Benchmark for cryolite-type Na3CrF6

Volume
- calculated, hybrid DFT (HSE06): 12.47 Å³/atom
- calculated, PBE+U: 13.01 Å³/atom
- calculated, DFT (PBE): 12.92 Å³/atom
- calculated, r2SCAN+rVV10: 11.91 Å³/atom
- calculated, DFT (r2SCAN): 12.12 Å³/atom
- calculated, r2SCAN+U: 12.14 Å³/atom
- expt.: 12.39 Å³/atom (diffraction)